Calculated properties

LDA run on tetragonal Ti2NbW3Al10 (P4mm, #99), (110)-plane biaxial strain: +3%, cell clamped out of plane (remark: doubtful) finished: elastic strain energy = 30.05 meV/atom
r2SCAN run on monoclinic BaSrHfZrO6 (P2/m, #10), under 8 GPa pressure finished: distance from oxygen to the furthest atom in its first coordination sphere = 2.079 Å, change in cell volume = -4.463 %
SevenNet-0 (machine-learned potential) run on gray antimony (Sb), biaxially strained by -1% in the (0001) plane finished: lowest zone-centre optic mode frequency (negative when imaginary) = 100.9 cm^-1
PBE run on orthorhombic MgGeN2 (Pna21), -0.75% biaxial strain in the (001) plane finished: calculated band-gap energy = 2.99 eV; vs measured: MgGeN2 (Pna21): band gap = 4.28 eV (film, optical transmittance)
PET-OMAD-S (machine-learned potential) run on L10 NiCu (P4/mmm, #123), biaxially strained by +4.5% in the (100) plane finished: V/N = 11.4 Å^3/atom
PBEsol run on hcp Co (P63/mmc) finished: magnetic moment per atom = 1.60 μB/atom; vs measured: saturation moment per atom = 1.7 μB (0 K)
rev-vdW-DF2 run on hexagonal Zr6FeTe2 (P-62m, #189) finished: calculated band-gap energy = 0.00 eV
SCAN run on tetragonal Ba2TiSnO6 (P4/mmm, #123), biaxially strained by -2% in the (110) plane (remark: doubtful) finished: m_e* = 1.70 m_0
PBE run on monoclinic Cu7Zn (P2/m, #10), biaxially strained by -0.8% in the (001) plane finished: distance from copper to the furthest atom in its first coordination sphere = 2.611 Å, out-of-plane strain normal to (001) = 0.570 %
rSCAN run on GaAl (R-3m) finished: electronic DOS in a window of about ±0.2 eV centered on the Fermi energy = 0.385 states/eV per atom, mean carrier speed at the Fermi energy = 14.82 10⁵ m/s
mBJ run on rhombohedral Ag3AsSe3 (R3c, #161), biaxially strained by +2.25% in the (0001) plane finished: hole effective mass (harmonic mean over directions) = 0.490 m_0
PBEsol run on CuPt-ordered GaAs0.5Sb0.5 (R3m, #160), biaxially strained by +2.4% in the (11-20) plane finished: V/N = 26.5 Å^3/atom